{"formula": "SnSi2C3", "sg": "#119", "case": "+1.2% (001) biaxial strain", "xc": "MACE-MPA-0+D3(BJ) (machine-learned potential)", "volume [Å³/atom]": 12.1}
{"formula": "PbCdSTe", "sg": "P4/mmm", "case": "at 1 GPa", "xc": "DFT (PBEsol)", "volume [Å³/atom]": 26.3}
{"formula": "CoNi3Al4", "sg": "#123", "xc": "DFT (PBEsol)", "volume [Å³/atom]": 11.6}
{"formula": "BaAg2GeS4", "sg": "I-42m", "case": "+1% biaxial strain in the (001) plane", "xc": "LAK", "volume [Å³/atom]": 25.2, "expt.": "unstrained BaAg2GeS4 (I-42m): volume = 23.36 Å³/atom (diffraction)"}
{"formula": "Ta2CrC3", "sg": "#71", "case": "-1% (001) biaxial strain", "xc": "MACE-MPA-0 (machine-learned potential)", "volume [Å³/atom]": 10.2}
{"formula": "SiPb", "sg": "I-4m2", "xc": "DFT (r2SCAN)", "volume [Å³/atom]": 24.3}
{"formula": "LiHgB2C2", "sg": "P-3m1", "case": "at 6 GPa", "xc": "r2SCAN+D3(BJ)-ATM", "volume [Å³/atom]": 9.8}
{"formula": "Li3Ag3Sn2", "sg": "Pmm2", "case": "+2% biaxial strain in the (001) plane", "xc": "DFT (r2SCAN)", "volume [Å³/atom]": 18.3}